CrTe2Cl (space group Cmcm, #63)
functional: r2SCAN+rVV10
highest magnetic moment on any atom: 2.88 μB
magnetic polarization J: 0.00 T
magnitude of the spin polarization at the Fermi level: 0.0 %
energy change from FM to the most stable non-FM ordering: -21 meV per magnetic atom

URu3C (space group Pm-3m, #221)
functional: PBEsol
highest magnetic moment on any atom: 1.16 μB
magnetic polarization J: 0.17 T
magnitude of the spin polarization at the Fermi level: 65 %
energy change from FM to the most stable non-FM ordering: 5 meV per magnetic atom

SrAs (space group R-3m, #166)
functional: r2SCAN+rVV10
highest magnetic moment on any atom: 0.14 μB
magnetic polarization J: 0.01 T
magnitude of the spin polarization at the Fermi level: 49 %
energy change from FM to the most stable non-FM ordering: 11.5 meV per magnetic atom

LuZrZn2 (space group Fm-3m)
functional: r²SCAN
highest magnetic moment on any atom: 0.36 μB
magnetic polarization J: 0.00 T
magnitude of the spin polarization at the Fermi level: 0.0 %
energy change from FM to the most stable non-FM ordering: -7 meV per magnetic atom

La2CdTl (space group Fm-3m, #225)
functional: r²SCAN
highest magnetic moment on any atom: 0.22 μB
magnetic polarization J: 0.09 T
magnitude of the spin polarization at the Fermi level: 8 %
energy change from FM to the most stable non-FM ordering: 22 meV per magnetic atom

cubic titanium dihydride
functional: r²SCAN
remark: the magnetic order is undecided
highest magnetic moment on any atom: 0.15 μB
magnetic polarization J: 0.13 T
magnitude of the spin polarization at the Fermi level: 12 %
energy change from FM to the most stable non-FM ordering: 2 meV per magnetic atom

Ti3Fe4Zn (space group Im-3m)
functional: r²SCAN
highest magnetic moment on any atom: 2.23 μB
magnetic polarization J: 0.45 T
magnitude of the spin polarization at the Fermi level: 11 %

CaZnP2 (space group R-3m, #166)
functional: r²SCAN
highest magnetic moment on any atom: 0.46 μB
magnetic polarization J: 0.00 T
magnitude of the spin polarization at the Fermi level: 0.0 %
energy change from FM to the most stable non-FM ordering: -34.1 meV per magnetic atom

CePdGe (space group Pnma, #62)
functional: r²SCAN
highest magnetic moment on any atom: 0.84 μB
magnetic polarization J: 0.00 T
magnitude of the spin polarization at the Fermi level: 0.0 %
energy change from FM to the most stable non-FM ordering: -10 meV per magnetic atom

CuPt3O4 (space group Pm-3n, #223)
functional: r²SCAN
remark: the magnetic order is undecided
highest magnetic moment on any atom: 0.11 μB
magnetic polarization J: 0.02 T
magnitude of the spin polarization at the Fermi level: 51 %
energy change from FM to the most stable non-FM ordering: 3 meV per magnetic atom

Ni5PdGaTe2 (space group I4mm, #107)
functional: r²SCAN
remark: the magnetic order is undecided
highest magnetic moment on any atom: 0.12 μB
magnetic polarization J: 0.01 T
magnitude of the spin polarization at the Fermi level: 0.0 %
energy change from FM to the most stable non-FM ordering: 0.0 meV per magnetic atom

Fe3CrO4(OH)4 (space group R3m)
functional: r2SCAN+rVV10
highest magnetic moment on any atom: 3.85 μB
magnetic polarization J: 0.16 T
energy change from FM to the most stable non-FM ordering: -69 meV per magnetic atom

ZrTiNb6 (space group R-3m, #166)
functional: r²SCAN
remark: the magnetic order is undecided
highest magnetic moment on any atom: 0.70 μB
magnetic polarization J: 0.11 T
magnitude of the spin polarization at the Fermi level: 9 %
energy change from FM to the most stable non-FM ordering: 0.0 meV per magnetic atom

Cs2CrCl6 (space group Fm-3m, #225)
functional: r2SCAN+rVV10
remark: the magnetic order is undecided
highest magnetic moment on any atom: 1.96 μB
magnetic polarization J: 0.00 T

Cr2TeO6 (space group P42/mnm)
functional: r2SCAN+U
highest magnetic moment on any atom: 2.40 μB
magnetic polarization J: 0.00 T
energy change from FM to the most stable non-FM ordering: -25 meV per magnetic atom
experiment: ordered moment 2.45 μB (powder, for Cr, 4.2 K, neutron diffraction)

Ni4CoO5 (space group I4/m, #87)
functional: r2SCAN+U
highest magnetic moment on any atom: 2.57 μB
magnetic polarization J: 0.00 T
energy change from FM to the most stable non-FM ordering: -100 meV per magnetic atom